First-principles data

NiO$_{2}$, freestanding sheet, +3% biaxial strain in its plane by SCAN (remark: without LO-TO splitting) => highest phonon wavenumber at q = 0 (without LO–TO splitting) 667 cm^-1
AgHF2 in R-3m, on the lattice of NaHF2 by PBEsol (remark: doubtful) => ε(0) 5.2
Ti5AlSiC3 in R3m by SevenNet-l3i5 (machine-learned potential) => heat of formation -0.84 eV/atom
β-InSe, +1.6% biaxial strain in the (0001) plane by PBE+D3(BJ) => perpendicular strain ε$_{⊥}$ along the (0001) normal -1.117 %
D022 NbPd$_{3}$ in I4/mmm, -1.6% biaxial strain in the (100) plane by PET-OMat-S (machine-learned potential) => ΔE vs. the undeformed cell 6.039 meV per atom, avg. in-plane stress (+ = tension) -3.862 GPa
MgCo$_{6}$Ge$_{3}$Si$_{3}$ in P$\bar{6}$m2, at 1.5 GPa by optB88-vdW => DOS within ~0.4 eV of E$_{F}$ 0.513 states/eV per atom
HfW$_{3}$C$_{2}$ in P6$_{3}$/mmc by WC => DOS within ~0.4 eV of E$_{F}$ 0.724 states/eV per atom
InScN$_{2}$ in P3m1, at 6 GPa by PBE => mean atomic volume 14.6 Å³/atom
gamma-TeO2 in P212121, -1% biaxial strain in the (100) plane by PBE => hole effective mass (harmonic mean over directions) 3.175 mₑ, ΔE vs. the undeformed cell 0.819 meV per atom, avg. in-plane stress (+ = tension) -0.546 GPa
Te in Pm$\bar{3}$m by PBE => mean atomic volume 32.5 Å³/atom [expt.: Te (P3221): volume 33.77 Å³/atom (diffraction)]
ReNb$_{3}$S$_{4}$Se$_{4}$ in P3m1 by PBE+D3(BJ) => heat of formation -0.82 eV/atom
Sn3GeSi2N8 in Pm, +1% biaxial strain in the (001) plane by PBEsol => mean atomic volume 13.6 Å³/atom
delafossite CuInO$_{2}$, -0.5% biaxial strain in the (10-10) plane by PBEsol => electron effective mass m* 0.50 mₑ
NbCu in R$\bar{3}$m by PET-OMat-S (machine-learned potential) => lowest zone-centre optic mode frequency (negative when imaginary) 103.5 cm^-1
NiFe in R$\bar{3}$m by PBE => DOS within ~0.2 eV of E$_{F}$ 0.910 states/eV per atom, Fermi velocity averaged over the Fermi surface 3.445 10⁵ m/s, near-E$_{F}$ spin polarization -61.82 %, largest local magnetic moment (spin contribution) 2.553 Bohr magnetons [expt.: Fe0.5Ni0.5 (alloy, Fm-3m): ordered moment 2.6 μB (for Fe, neutron diffraction and magnetometry)]
BiSbSe3 in R3m, +1% biaxial strain in the (0001) plane by PET-OMAD-S+D3(BJ) (machine-learned potential) (remark: without LO-TO splitting) => highest phonon wavenumber at q = 0 (without LO–TO splitting) 195 cm^-1
In$_{5}$GaTe$_{2}$Se$_{4}$, freestanding sheet by PBEsol (remark: doubtful) => electron affinity (EA) 4.44 eV
Mo$_{3}$FeN$_{4}$ in P2/m, -3% uniaxial strain along [010] by PBE => mean atomic volume 9.7 Å³/atom
AgHV2O6 in R3 by PET-MAD-S 1.6 (machine-learned potential) (remark: without LO-TO splitting) => highest phonon wavenumber at q = 0 (without LO–TO splitting) 1244 cm^-1
LiF$_{2}$H in R$\bar{3}$m by revPBE+D3(BJ) => calculated E$_{g}$ (direct) 8.517 eV
B$_{5}$AlN$_{3}$Sb$_{3}$ in Pm by PBE => calculated bandgap energy 0.00 eV
Ba2TiSnO6 in Fm-3m by LDA => Voigt–Reuss–Hill shear modulus 114.2 GPa, VRH-averaged elastic modulus E 282.3 GPa, single-crystal elastic constant C11 325.8 GPa, single-crystal elastic constant C12 104.2 GPa, single-crystal elastic constant C44 116.5 GPa
Fe2S3 in R-3c, +1.5% uniaxial strain along [0001] by PBE (remark: doubtful) => DOS within ~0.2 eV of E$_{F}$ 0.563 states/eV per atom
CoNi$_{2}$Sn$_{6}$ in I4/mmm, -2.4% biaxial strain in the (001) plane, other dimensions held by LDA => DOS within ~0.2 eV of E$_{F}$ 0.357 states/eV per atom, ΔE vs. the undeformed cell 18.15 meV per atom, avg. in-plane stress (+ = tension) -6.832 GPa